DFT results

Compound, Space group, System, Functional, Remark, Result, experiment
LaScCr2O6, "R3, #146", under an applied pressure of 5 GPa, PBE, -, lattice constant a 5.353 Å; lattice constant c 13.39 Å; density 5.755 g/cm³; mean distance to the nearest neighbour 2.014 Å; mean distance from the Sc site to its 6 nearest neighbours 2.161 Å, -
FeNi, "R-3m, #166", -, MEAM (force field), -, volume 11.5 Å³/atom, FeNi (P4/mmm): volume = 11.49 Å³/atom (diffraction)
Ti3Co3Ge2Si, P-6, -, r2SCAN, -, density of states within about 0.2 eV of the Fermi level 0.697 states/eV per atom, -
alpha-quartz SiO2, -, "uniaxial ε_[0001] = +2%, ε_⊥ = 0", Vashishta (force field), -, "energy relative to the unstrained cell 1.143 meV/atom; uniaxial stress, positive in tension 1.400 GPa", -
YMgGe, "Cmcm, #63", -, PBE, -, calculated band gap 0.00 eV, -
HfZrSeS3O2, -, "atomically thin sheet, strained -2% along both in-plane axes", PBEsol, doubtful, electron affinity 4.48 eV, -
ordered LuSb0.75P0.25, "Pm-3m, #221", -, PET-MAD-S 1.6 (machine-learned potential), -, energy of formation -1.30 eV/atom, -
In4Te2SeS, "P3m1, #156", "under biaxial strain of +1.5% in the (0001) plane, other dimensions fixed", HSE06@PBE, -, calculated band gap 0.41 eV, -
ordered Si0.5Ge0.375Sn0.125, "Pm, #6", -, PET-MAD-S 1.6 (machine-learned potential), -, volume 22.7 Å³/atom, -
In2AlP2As, P3m1, -, BLYP, without LO-TO splitting, top optical phonon 394 cm-1, -
CsKY2Cd2N4, I-42m, +0.8% biaxial strain in the (001) plane, WC, -, calculated smallest direct gap 1.115 eV, -
Ga5AlP6, "P3m1, #156", (0001) in-plane biaxial strain of -0.5%, PET-OMat-S (machine-learned potential), -, "energy relative to the unstrained cell 0.550 meV/atom; mean in-plane stress, positive in tension -0.889 GPa", -
Ni, -, -, PBE, -, bulk modulus 198 GPa, bulk modulus = 190 GPa (adiabatic)
LuAgZnP2, "P3m1, #156", -, PBEsol, -, elastic constant C13 62.48 GPa; elastic constant C33 155.6 GPa; elastic constant C44 35.84 GPa; Poisson's ratio (Hill average) 0.299; longitudinal speed of sound in a polycrystal 4.597 km/s; transverse speed of sound in a polycrystal 2.459 km/s, -
PbGe15, "P3m1, #156", -, PET-OMat-S (machine-learned potential), -, shear modulus (Hill average) 33.21 GPa; Young's modulus (Hill average) 81.79 GPa; elastic constant C11 96.62 GPa; elastic constant C12 27.21 GPa; elastic constant C13 25.72 GPa; elastic constant C33 106.4 GPa, -
ordered Hf0.75Zr0.25N, "C2/m, #12", "C2/m ordered phase, 46% dissimilar pairs", LDA, -, calculated band gap 0.00 eV, -
Sn2PtS5Se, "Cm, #8", (100) in-plane biaxial strain of +2%, HSE06@PBE, -, calculated smallest direct gap 1.667 eV, -
Ni9GaAl2, "P4/mmm, #123", +2% strain applied along the [100] axis, LDA, -, "largest spin moment on one atom 0.118 μB; energy relative to the unstrained cell 1.749 meV/atom; uniaxial stress, positive in tension 2.660 GPa", -
W2MoO9, "Cmmm, #65", (001) in-plane biaxial strain of -2.25%, r2SCAN, -, lattice constant a 7.238 Å; lattice constant b 12.51 Å; lattice constant c 3.814 Å; density 5.842 g/cm³; mean distance to the nearest neighbour 1.880 Å; shortest distance from O to its first shell of neighbours 1.866 Å, -
B4P2AsSb, "R3m, #160", -, PET-OMat-S (machine-learned potential), -, energy of formation -0.01 eV/atom, -
Sb, "Pm-3m, #221", -, PBEsol, -, bulk modulus 65 GPa, Sb (R-3m): bulk modulus = 38.3 GPa (measurement temperature between 1 and 300 K)
Cs2HgF4, I4/mmm, "+3% biaxial strain in the (001) plane, other dimensions held", LDA, -, calculated smallest direct gap 3.448 eV, -
RuNiBi2, P-3m1, -, WC, -, calculated band gap 0.00 eV, -
Ga5AlPAs5, P3m1, +1% uniaxial strain along [1-100], PBE, -, volume 23.3 Å³/atom, -